Calculations on RbHfF5 (P212121) with r2SCAN, of the electrons alone, at long wavelengths yield a RI of 1.447 and an optical anisotropy Δn of 0.004.

Calculations on CaMgSi2P4 (I-4) with DD-r2SCANH yield a theoretical bandgap energy of 2.12 eV.

Calculations on Li2PdH4 (I4/mmm) with r2SCAN+rVV10 yield a mean refractive index change per unit pressure of 26.69 10⁻³ per GPa, a largest stress-optical coefficient of 68 per TPa, a maximum acousto-optical figure of merit n⁶p²/(ρv³) for longitudinal sound waves of 35.83 10⁻¹⁵ s³/kg and a Brillouin figure (n⁷p²/ρv)_max of 677.6 10⁻⁹ m² s/kg.

With r2SCAN+rVV10, from the optical spectrum, we obtain for Na2LuO2 (R-3m) a Drude plasma frequency of 3.21 eV.

With HSE, we obtain for Rb2AgAuH6 (I4/mmm) a theoretical lowest direct bandgap of 2.93 eV.

Calculations on BaAuGe (P63/mmc) with r²SCAN yield an energy width ΔE of the transparent range above the lowest plasmon resonance of 0.00 eV, a width of the hyperbolic energy window of 0.35 eV, a C* of 18, a color coordinate L* of 80, a CIE a* of -10 and a b* (yellowness/blueness) of 15.

With r²SCAN, we obtain for LiMg2In (F-43m) (spin polarization neglected) a theoretical bandgap energy of 0.00 eV.

Calculations on BaPbF4 (R-3m) with HSE (remark: without LO-TO splitting) yield a highest phonon wavenumber at q = 0 (without LO–TO splitting) of 292 cm⁻¹.

Calculations on MgCuGa (P63/mmc) (wavelength: 250, thickness: 10) with PBEsol, from the optical spectrum yield a Drude plasma frequency of 7.72 eV.

Calculations on SrPt2Cd2 (P4/mmm) with r²SCAN yield a room-temperature resistivity of 11.2 μΩ-cm.

With r²SCAN, we obtain for Nb4AlGeC2 (P-6m2) a ΔEf of -0.58 eV per atom.

Calculations on InTiS2 (R-3m) with r2SCAN+rVV10 yield a magnetic moment of 0.00 μB/atom.

Calculations on In3GaTe4 (P3m1) with HSE06+D3 yield a magnetic moment of 0.00 μB/atom.

With r2SCAN+rVV10, from the Fermi surface, we obtain for CsZr2Se4 (P21/m) an average unscreened plasma frequency of 2.49 eV.

With r2SCAN+rVV10, we obtain for LuSI (Pmmn) a magnetic moment of 0.00 μB/atom.

Calculations on LiCu4Br5 (Imm2) with r²SCAN yield a Fröhlich electron–LO-phonon coupling constant α for the conduction band of 0.90, a large electron polaron binding energy of 21.2 meV, a Fröhlich coupling constant for holes of 2.16, a binding energy of the large hole polaron of 52.1 meV, an electronic dielectric constant used for the polaron calculation of 4.37 and a static dielectric constant ε0 in the Fröhlich polaron model of 6.4.

Calculations on Ba2SnSbO6 (Fm-3m) with r²SCAN yield a magnetic moment of 0.00 μB/atom.

Calculations on Ti3O4F4 (Cmmm) with r²SCAN yield an electronic dielectric constant of 4.47, a lowest optic-mode frequency ω_opt,min of -13 cm⁻¹, a highest zone-centre vibrational frequency including the LO shift of 1005 cm⁻¹, a largest principal refractive index of 2.42 and a maximum principal value of the titanium Born effective charge tensor of 9.72 e.

When HfGeTe4 (Cmc21) is measured, the highest zone-centre phonon is 229.3 cm⁻¹ (single crystal, polarized Raman). Calculations on HfGeTe4 (Cmc21) with r2SCAN+rVV10 (remark: without LO-TO splitting) yield a highest phonon wavenumber at q = 0 (without LO–TO splitting) of 229 cm⁻¹.

With r2SCAN+rVV10, we obtain for LaSiH (Cmcm) a mass density of 5.20 g/cm3, an energy relative to competing phases of -83 meV/atom, a cohesive energy of 4.63 eV per atom and a density of states at the Fermi level of 0.16 per eV per atom.

Calculations on KNa3MgCr3O12 (C2/c) (spin polarization neglected) with r²SCAN yield a theoretical bandgap energy of 2.92 eV.

As measured, FeP4 (C2221) has a volume of 14.13 Å³/atom (diffraction). With r²SCAN, we obtain for FeP4 (P21/c) a V/N of 14.3 Å^3/atom.

With HSE, we obtain for PbMg(CO3)2 (R-3) a theoretical lowest direct bandgap of 5.93 eV.

Calculations on Nb4Hg (I4/mmm) with optB86b-vdW yield a V/N of 18.3 Å^3/atom.